Calculated properties

## CoNiSi (space group P-62m, No. 189)
DFT (PBE) results
bulk modulus B: 218 GPa

## Ca2S3Th (space group P63/mmc, No. 194), start: HSE06
G₀W₀@HSE06 results
minimum direct G0W0 band gap (HSE06 starting point): 0.42 eV
smallest vertical gap relative to the band gap Eg, both from HSE06-based G₀W₀: 0.00 eV

## AlCsO4Pt (space group Pmmn, No. 59)
r2SCAN+rVV10 results
calculated bandgap energy: 2.34 eV

## LuTe2Tl (space group R-3m, No. 166)
r2SCAN+rVV10 results
D_calc: 7.99 g cm⁻³
energy relative to competing phases: -50 meV atom⁻¹
atomisation energy per atom: 4.14 eV/atom
experiment: density = 7.73 g/cm³ (α-NaFeO2 type, X-ray density)

## AgBa2BiO6 (space group R-3, No. 148)
DFT (PBE) results
total magnetic moment per atom: 0.00 μB/atom

## Zr4C3O (space group Pm-3m)
DFT (r2SCAN) results
D_calc: 6.78 g cm⁻³
energy relative to competing phases: 42 meV atom⁻¹
atomisation energy per atom: 7.55 eV/atom
DOS at EF: 0.24 per eV per atom

## MgMn4O8 (space group Cm)
r2SCAN+U results
D_calc: 4.59 g cm⁻³
energy relative to competing phases: 5 meV atom⁻¹

## FeZn11Ga2 (space group C2/m)
DFT (PBE) results
maximum local magnetic moment: 0.72 μB
magnetic polarization J: 0.00 T
Fermi-level spin polarization magnitude: 0.0 %
energy of the lowest non-ferromagnetic order relative to the ferromagnetic state: -15 meV per magnetic atom

## Mg2Tl (space group Cmcm, No. 63)
DFT (r2SCAN) results
cell volume per atom: 22.9 Å^3/atom

## Li2Fe3Ni9Si4P3 (space group P-6)
DFT (r2SCAN) results
maximum local magnetic moment: 2.43 μB
magnetic polarization J: 0.00 T
Fermi-level spin polarization magnitude: 0.0 %
energy of the lowest non-ferromagnetic order relative to the ferromagnetic state: -9 meV per magnetic atom

## S4ThU3 (space group Pm-3m, No. 221)
DFT (r2SCAN) results
formation energy from the elements: -1.82 eV/atom

## OsTa3 (space group P4/mmm, No. 123)
DFT (r2SCAN) results
total magnetic moment per atom: 0.00 μB/atom

## KCrF3 (space group C2/m)
DFT (PBE) results
maximum local magnetic moment: 3.04 μB
magnetic polarization J: 0.00 T
energy of the lowest non-ferromagnetic order relative to the ferromagnetic state: -9 meV per magnetic atom
experiment: ordered moment = 3.34 μB (monoclinic perovskite (I112/m), for Cr, 10 K, neutron powder diffraction)

## AsCuPtS2 (space group Cmc21, No. 36)
DFT (PBE) results
total magnetic moment per atom: 0.00 μB/atom

## 1T'-tantalum(IV) telluride (space group C2/m, No. 12), treated as non-magnetic
r2SCAN+rVV10 results
formation energy from the elements: -0.43 eV/atom

## AcClPo (space group Pnma, No. 62)
r2SCAN+rVV10 results
shear modulus: 26 GPa
elastic modulus: 67 GPa

## CrF6Ni (space group R-3, No. 148)
r2SCAN+U+rVV10 results
total magnetic moment per atom: 0.00 μB/atom

## ClPtTe (space group P21/c, No. 14)
hybrid DFT (HSE06) results
calculated Eg (direct): 0.92 eV

## Li2Mn2O5 (space group P-1, No. 2)
r2SCAN+U results
D_calc: 4.12 g cm⁻³

## Bi2O7Tl8 (space group P2, No. 3)
DFT (r2SCAN) results
cell volume per atom: 23.1 Å^3/atom

## Mo3V (100) (space group Fm-3m, No. 225)
DFT (r2SCAN) results
surface formation energy: 3.70 J m-2

## CuF6Sc (space group P21/c, No. 14)
DFT (PBE) results
D_calc: 3.11 g cm⁻³
energy relative to competing phases: 27 meV atom⁻¹
atomisation energy per atom: 4.44 eV/atom

## Co7F24Na5 (space group P-1, No. 2)
r2SCAN+U results
cell volume per atom: 12.3 Å^3/atom

## KVTeO6 (space group P3)
hybrid DFT (HSE06) results
calculated Eg (direct): 3.25 eV

## Na3Pb4Sn (space group I4122, No. 98), treated as non-magnetic
DFT (r2SCAN) results
formation energy from the elements: -0.17 eV/atom

## F10H5P3 (space group P1, No. 1)
r2SCAN+D4 results
D_calc: 2.13 g cm⁻³
energy relative to competing phases: -2 meV atom⁻¹

## BiFePbS4 (space group P-1, No. 2)
DFT (r2SCAN) results
formation energy from the elements: -0.51 eV/atom

## wakefieldite (yttrium vanadate)
DFT (r2SCAN) results
formation energy from the elements: -3.29 eV/atom

## Mg2O6RuSc (space group P1, No. 1)
DFT (r2SCAN) results
cell volume per atom: 10.8 Å^3/atom

## Ba6Co6O17 (space group Cm, No. 8)
r2SCAN+U results
calculated Eg (direct): 0.72 eV

## CoB2O4 (space group I-4)
PBE0 results
PBE0 band gap: 5.79 eV

## Heusler Ag2InLa
DFT (r2SCAN) results
total magnetic moment per atom: 0.00 μB/atom